DFT results

| Crystal | Symmetry | System | Method | Remark | Result | experiment |
|---|---|---|---|---|---|---|
| tetragonal PdW | P4/mmm | - | MS2 | doubtful: it includes the strain energy of another functional's geometry | formation energy 0.11 eV per atom | - |
| rhombohedral Ni₃Co₂Si₁₀ | R3̄m | - | SevenNet-l3i5 (machine-learned potential) | - | shear modulus (Hill average) 27.89 GPa; Young's modulus (Hill average) 79.24 GPa; elastic constant C11 211.1 GPa; elastic constant C12 147.1 GPa; elastic constant C13 139.4 GPa; elastic constant C33 220.2 GPa | - |
| monoclinic Al₄NPAs₂ | Cm | -3% equibiaxial strain in (001) | DFT-PBEsol | - | volume 17.9 Å³ per atom | - |
| rutile hafnia | P4₂/mnm | - | DFT-PBEsol | - | density 9.455 g/cm³; mean distance to the nearest neighbour 2.075 Å; lattice constant a 4.807 Å; lattice constant c 3.199 Å; shortest distance from Hf to another atom 2.075 Å | HfO2 (phase not stated): density = 10.01 g/cm³ |
| WZ indium phosphide | - | - | PBE0 | - | computed smallest direct gap 2.367 eV | InP (P63mc): band gap = 1.42 eV (nanostructure, 300 K, photoluminescence) |
| monoclinic HfGe₂SiO₈ | Pm | -0.8% equibiaxial strain in (001) | r2SCANh | - | computed smallest direct gap 3.464 eV | - |
| cubic VZn₄N₄ | P4̄3m | under 10 GPa | DFT-PBEsol | - | density of states within about 0.2 eV of the Fermi level 0.342 states/eV per atom; spin polarisation near the Fermi level 74.97 %; largest spin moment on one atom 0.858 μB | - |
| tetragonal Zn₂Na₂O₃ | P4₃2₁2 | +2% equibiaxial strain in (100) | DFT-r2SCAN | - | mean electron effective mass 0.29 electron masses | - |
| orthorhombic Pd₂GeSi | Pmn2₁ | -0.75% axial strain in the [001] direction | DFT-PBEsol | - | lattice constant a 3.503 Å; lattice constant b 5.679 Å; lattice constant c 6.109 Å; density 8.569 g/cm³; mean distance to the nearest neighbour 2.460 Å; shortest distance from Si to its first shell of neighbours 2.423 Å | - |
| SnPtS4 | P2/m | - | GW (G0W0 from PBE) | - | computed band gap 1.54 eV | - |
| orthorhombic NbTaCN | Pmm2 | +2.4% equibiaxial strain in (010) | DFT-PBE | - | density of states within about 0.2 eV of the Fermi level 0.583 states/eV per atom; mean Fermi velocity 3.444 10⁵ m/s; energy relative to the unstrained cell 26.10 meV/atom; mean in-plane stress, positive in tension 14.79 GPa | - |
| monoclinic LaMg₄NaAs₄ | P2/m | - | DFT-r2SCAN | - | mean electron effective mass 0.42 electron masses | - |